First-principles data

formula, symmetry, experiment, method, remark, formation energy from the elements [eV per atom]
tetragonal Al2 La1 Si1 Zn1, "I4mm, tetragonal", -, r²SCAN-L, doubtful: it includes the strain energy of another functional's geometry, -0.46
rhombohedral Bi1 Ga5 P4, "R3m, rhombohedral", -, DFT-HSE06, -, -0.33
Hf3Sc2Zn, P4/mmm, -, DFT (LDA), -, -0.04
Hf3S5Te, P3m1, -, r²SCAN+rVV10, -, -1.72
CsRbH4As2, Pm, -, DFT-r2SCAN, -, -0.31
tetragonal Ba1 Si3 Zn1, "I4mm, tetragonal", -, DFT (LDA), -, -0.25
cubic Ba4 O12 Pb1 Zr3, "Im-3m, cubic", -, DFT-r2SCAN, -, -3.18
BaCaZnSn, F-43m, -, SCAN+rVV10, doubtful: it includes the strain energy of another functional's geometry, -0.51
monoclinic ordered Ba0.5Sr2.5OS2, "Cm, monoclinic", -, DFT-PBEsol, -, -2.30
rhombohedral ordered In0.125Ga0.5Al0.375As, "R3m, rhombohedral", -, PET-OMat-S (machine-learned potential), -, -0.36
tetragonal Al2 Au1 Zr1, "P4/mmm, tetragonal", -, DFT-r2SCAN, -, -0.61
trigonal Fe3 Si1 Ti2, "P-3m1, trigonal", "Fe3 Si1 Ti2 (alloy, P63/mmc): formation enthalpy -335.4 kJ/mol, or -0.5794 eV/atom (isoperibolic calorimetry)", DFT-r2SCAN, -, -0.42
trigonal Cd3 Hg1 Mg2 S3 Te3, "P31m, trigonal", -, DFT-r2SCAN, -, -0.77
tetragonal Al4 Si1 Sr2 Zn3, "P-4m2, tetragonal", -, DFT-PBEsol, -, -0.27
tetragonal Au2 Sb1 Sc1, "P4/mmm, tetragonal", -, PET-OMAD-S (machine-learned potential), -, -0.54
ZrPbS3Se, Cmc21, -, rVV10, -, -0.93
tetragonal Bi1 O8 V2 Y1, "I-4m2, tetragonal", -, SCAN, doubtful: it includes the strain energy of another functional's geometry, -2.72
orthorhombic Al2 Ir2 Ni1 Ta3 Zn1, "Amm2, orthorhombic", -, MS-B86bl, doubtful: the cell isn't fully relaxed, -0.53
monoclinic Ag1 Al6 Mg1 Zn4, "C2/m, monoclinic", -, PET-OMAD-S (machine-learned potential), -, 0.02
Sc2GaN3, Cmcm, -, DFT-PBEsol, -, -1.38
triclinic N1 O1 S2, "P-1, triclinic", -, DFT-PBEsol, doubtful: it includes the strain energy of another functional's geometry, -0.18
YCuSi, P4/nmm, -, DFT-PBEsol, -, -0.69
hexagonal Ga1 Ni1 Ti1, "P-62m, hexagonal", -, DFT (LDA), doubtful: it includes the strain energy of another functional's geometry, -0.61
hexagonal Sn1 Ta2, "P63/mmc, hexagonal", -, PET-OMat-S (machine-learned potential), -, 0.20
CaTi2O4-type MgAl2O4, -, "MgAl2O4 (spinel, Fd-3m): formation enthalpy -3.4053 eV/atom", GAM, -, -2.27
tetragonal Ga1 La1 Mg1 Zn2, "I-4m2, tetragonal", -, TM, -, -0.37
monoclinic Ge2 Pb2 Sn1, "Cm, monoclinic", -, DFT-r2SCAN, -, 0.16
tetragonal Ca1 Cu1 Si3, "I4mm, tetragonal", -, N12, -, -0.33
orthorhombic ordered PbMgS0.5TeSe0.5, "Amm2, orthorhombic", -, rSCAN, -, -0.84
cubic F3 Sn1, "Fm-3m, cubic", -, RPA@r²SCAN, -, -2.46
tetragonal Al3 Mo1, "P4/mmm, tetragonal", -, DFT-HSE06, -, -0.05
GaBiTeSe, Cm, -, SG4, -, -0.26